monoclinic AuAg2RbSe2 (C2/m) was studied in r2SCAN+D3(BJ)-ATM, where its formation energy equals -0.49 eV/atom.
Within AM05, RhGe2 (Fm-3m) is found to have a bulk elastic modulus of 142 GPa.
Within MACE-MPA-0 (machine-learned potential), trigonal InNbTaC (P-3m1) is found to have a Voigt–Reuss–Hill shear modulus of 82.99 GPa, an isotropic Young's modulus in the Voigt–Reuss–Hill (VRH) scheme of 213.8 GPa, a C11 of 294.0 GPa, a C12 of 107.4 GPa, a C13 of 109.6 GPa and a C33 of 270.8 GPa.
CrPd2PtNi4 (P4/mmm) was studied in DFT (PBEsol) (remark: not the ground state), where its minimum optical phonon frequency ω_min at the Γ point (imaginary modes negative) equals 109.4 cm⁻¹.
tetragonal CdBaO2 (P4/nmm) was studied in DFT (PBEsol), where its m_e* equals 0.23 mₑ.
Within r2SCAN meta-GGA, tetragonal PtBaGe3 (I4mm) is found to have a volume per atom of 21.6 Å^3/atom. In the lab, it shows a volume of 21.31 Å³/atom (293 K, diffraction).
monoclinic C5H13Cl3N2Mn (P21) was studied in DD-r2SCANH, where its calculated E_gap equals 7.94 eV.
W2RuCo2Si4 (P3m1) was studied in DFT (PBEsol), where its bulk elastic modulus equals 216 GPa.
Within MS-PBEl, tetragonal SnAu2Sb (P4/mmm) is found to have a density of electronic states g(E) within roughly 0.2 eV on either side of the Fermi level of 0.430 states/eV per atom and an average band velocity magnitude at E_F of 11.81 10⁵ m/s.
Within DFT (PBEsol), tetragonal HgPb4S4Te (I4/m) is found to have a density of electronic states g(E) within roughly 0.2 eV on either side of the Fermi level of 0.225 states/eV per atom.
Within HSE06 hybrid DFT, orthorhombic MgCd2Se3 (Immm) is found to have a calculated E_gap of 0.75 eV.
Within HSE06+D3(BJ), triclinic C6H2B2Cl2O4 (P-1) is found to have a calculated E_gap of 4.48 eV.
Within DFT (PBEsol), tetragonal GaNi2Mn (P4/mmm) is found to have a formation energy of -0.26 eV/atom. In experiments on GaNi2Mn (Fm-3m), the formation enthalpy is -119.2 kJ/mol (298 K, direct reaction calorimetry).
Within DFT-LDA, monoclinic H3PO4 (phosphoric acid) (Cm) (at 2 GPa) (remark: doubtful: it relaxed to a cell whose proportions differ from the given one's by over 8%) is found to have a m_e* of 0.48 mₑ.
Within rev-vdW-DF2, monoclinic H3PS4 (Cm) is found to have a calculated E_gap of 2.48 eV.
NaLaHf2O6 (P4/mmm) was studied in DFT (PBEsol), where its volume per atom equals 13.4 Å^3/atom.